When unstrained PbS (rocksalt, Fm-3m) is measured, the smallest direct gap is 0.41 eV (300 K). With B3LYP, we obtain for lead sulfide (PbS) (Fm$\bar{3}$m) (lattice parameters set to PbSe values) a calculated smallest direct gap of 1.831 eV.

Experimentally, KAsF6 (R-3) has a volume of 14.17 Å³/atom (291 K, diffraction). Calculations on KAsF$_{6}$ (R$\bar{3}$) with PBEsol yield a cell volume per atom of 14.3 Å³/atom.

With optB88-vdW, we obtain for CoAg$_{2}$ intermetallic (Fm$\bar{3}$m) (remark: doubtful: it includes the strain energy of another functional's geometry) a formation enthalpy of 0.81 eV/atom.

Calculations on NbWMo$_{5}$ intermetallic (Fmm2) (ε_[001] = -1.6%, uniaxial) with PBEsol yield a D(E) averaged from about 0.2 eV below to about 0.2 eV above E$_{F}$ of 0.526 states/eV per atom, a strain energy of 4.049 meV per atom and a uniaxial stress (tension positive) of -4.643 GPa.

Calculations on BaSrNb2O6 (P4/mmm) with PBE yield a N(E$_{F}$) of 0.266 states/eV per atom.

With r2SCAN, we obtain for ordered Si$_{0.5}$Ge$_{0.3}$Sn$_{0.2}$ (R3m) (under an applied pressure of 1 GPa) a D(E) averaged from about 0.2 eV below to about 0.2 eV above E$_{F}$ of 0.180 states/eV per atom.

With r²SCAN+rVV10, we obtain for strontium bismuth tantalum oxide (Sr$_{2}$BiTaO$_{6}$) (Pmm2) (lattice parameters set to Ca$_{2}$BiTaO$_{6}$ values) a mean nearest-neighbour distance of 2.080 Å and an average Sr-site bond length (6 nearest neighbors) of 2.644 Å.

With r²SCANh, we obtain for zinc indium aluminum oxide (Zn$_{2}$InAl$_{3}$O$_{8}$) (R$\bar{3}$m) a calculated band gap of 4.34 eV.

With PBE+D3(BJ), we obtain for Al$_{3}$B$_{5}$Sb$_{8}$ (Pm) a D(E) averaged from about 0.4 eV below to about 0.4 eV above E$_{F}$ of 0.242 states/eV per atom.

Calculations on Tl$_{6}$SiGeF$_{14}$ (Cmmm) (under an applied pressure of 3 GPa) with revPBE yield an electron effective mass m* of 0.48 m_e.

Calculations on tantalum telluride (TaTe$_{2}$) (R$\bar{3}$m) with PET-OMat-S (machine-learned potential) (remark: doubtful: it includes the strain energy of another functional's geometry) yield a formation enthalpy of -0.31 eV/atom.

In the lab, NaTaO3 (Pnma) shows a volume of 11.74 Å³/atom (diffraction). With PET-MAD-S 1.6+D3(BJ) (machine-learned potential), we obtain for sodium tantalum oxide (NaTaO$_{3}$) (R$\bar{3}$) a cell volume per atom of 12.6 Å³/atom.